[PBE] LaLuGa2S6 in P4/mmm (remark: doubtful: it includes the strain energy of another functional's geometry): enthalpy of formation = -0.87 eV atom⁻¹
[PET-MAD-S 1.6 (machine-learned potential)] ReMoO6 in P4mm: cell volume per atom = 13.5 Å³ per atom
[HSE06] Cs2Zn3ZrF12 in R-3m, +3.6% biaxial strain in the (0001) plane: theoretical energy band gap = 6.05 eV
[LDA] SnGeBi4Te8, sheet, +1% uniaxial strain in its plane, at right angles to a shortest lattice vector (remark: doubtful: the k-points may have missed a band edge, or a crossing of bands): IP = 5.36 eV
[MACE-MPA-0 (machine-learned potential)] Ti8Si5Ge3 in Pm (remark: without LO-TO splitting): ω_max(Γ) = 382 cm⁻¹
[PBE] KLiNb2O6 in R3: cell volume per atom = 13.1 Å³ per atom
[MACE-MPA-0 (machine-learned potential)] Ag2CuAl in P4/mmm, at 4 GPa (remark: without LO-TO splitting): ω_max(Γ) = 256 cm⁻¹
[PBEsol+D3] AlB2N3 in P-6m2: theoretical energy band gap = 0.00 eV
[PBE] Ba3La2Bi3 in P-4m2: mean density of states in a window of roughly ±0.2 eV centred on EF = 1.222 states/eV per atom
[PBE] TiNiAl2 in P3m1: frequency of the lowest Γ-point optical mode (negative values denote imaginary frequencies) = 95.22 cm⁻¹
[LDA] Sc4AlN5 in C2/m: cell volume per atom = 10.4 Å³ per atom
[MACE-MPA-0 (machine-learned potential)] InGaAl2N4 in I-42m, +4.5% shear deformation between [100] and [001]: ΔE vs. the undeformed cell = 10.96 meV atom⁻¹, shear stress = 6.415 GPa
[PBEsol] FeB-type hafnium monosilicide, +2.4% (100) biaxial strain: cell volume per atom = 17.3 Å³ per atom [lab value: unstrained HfSi (Pnma): volume = 16.97 Å³/atom (diffraction)]
[MACE-MPA-0 (machine-learned potential)] rocksalt vanadium carbide: cell volume per atom = 9.0 Å³ per atom [lab value: volume = 9.14 Å³/atom (diffraction)]
[PET-OMAD-S (machine-learned potential)] Be3Zn3S4Se2 in Cm, uniaxially strained by +0.5% along [001]: cell volume per atom = 17.6 Å³ per atom
[GFN1-xTB (tight binding)] Sn2GeSi in Pmm2, +1% (001) biaxial strain: ΔE vs. the undeformed cell = 1.253 meV atom⁻¹, mean in-plane stress (negative in compression) = 0.737 GPa
[PET-MAD-S 1.6 (machine-learned potential)] SnSi3C4 in Pmm2: cell volume per atom = 11.6 Å³ per atom
[PET-OMAD-S (machine-learned potential)] TaW3N4 in Amm2: enthalpy of formation = -0.57 eV atom⁻¹
[PBE] Rb2ScTa2O8 in P4/mmm, on the lattice of Cs2ScTa2O8: mean density of states in a window of roughly ±0.4 eV centred on EF = 0.368 states/eV per atom
[PBEsol] L12-ordered Au3Cu, +1% (001) biaxial strain: average vF = 8.900 10⁵ m/s
[PBE] VAl3O6 in R3, -2% (0001) biaxial strain (remark: doubtful: the gap is so narrow that the bands may be crossed or inverted): theoretical energy band gap = 0.11 eV
[PBEsol] Ti3C2Ge in P63/mmc, -0.75% biaxial strain in the (0001) plane (remark: without LO-TO splitting): ω_max(Γ) = 687 cm⁻¹ [lab value: unstrained Ti3C2Ge (P63/mmc): highest zone-centre phonon = 664 cm⁻¹ (highest Raman-active mode, A1g, Raman spectroscopy)]
[PBEsol] TiSnSi2O8 in Immm, same cell size and shape as SnGeSi2O8: mean nearest-neighbour (NN) spacing = 1.813 Å, average of the 6 shortest interatomic distances from the Ti site = 1.938 Å
[PBEsol] Mg2TiSiO6 in R-3, R-3 configuration, 100% heteroatomic pairs: theoretical energy band gap = 3.26 eV
[PET-OMat-S (machine-learned potential)] TiInN2 in P4/mmm: Voigt–Reuss–Hill shear modulus = 90.97 GPa, Hill-averaged Young's modulus = 235.5 GPa, second-order elastic constant C11 = 366.1 GPa, second-order elastic constant C12 = 117.5 GPa, second-order elastic constant C13 = 131.6 GPa, second-order elastic constant C33 = 246.9 GPa
[revPBE] SnGe2C3 in Cc, P1 ordering: directional harmonic mean hole mass ⟨1/mh*⟩⁻¹ = 0.313 m0
[r2SCAN] TiRuTe in F-43m, on the lattice of TiFeTe: directional harmonic mean hole mass ⟨1/mh*⟩⁻¹ = 0.584 m0, Voigt–Reuss–Hill shear modulus = 75.07 GPa, Hill-averaged Young's modulus = 206.1 GPa, second-order elastic constant C11 = 371.8 GPa, second-order elastic constant C12 = 219.1 GPa
[LDA] β-triniobium octabromide, +2% (0001) biaxial strain: ΔE vs. the undeformed cell = 7.267 meV atom⁻¹, mean in-plane stress (negative in compression) = 2.418 GPa
[r2SCAN] Cd5ZnO6 in P-3m1, P = 5 GPa: theoretical direct gap Eg,dir = 0.263 eV
[GLLB-SC] Sn3Ge3N8 in C2: electron band mass = 0.16 m0
[PBE] layered hexagonal AlN in P63/mmc: E − EZB = 89.87 meV atom⁻¹
[PBE+D3] Na6CdI8 in Fm-3m (remark: without LO-TO splitting): ω_max(Γ) = 216 cm⁻¹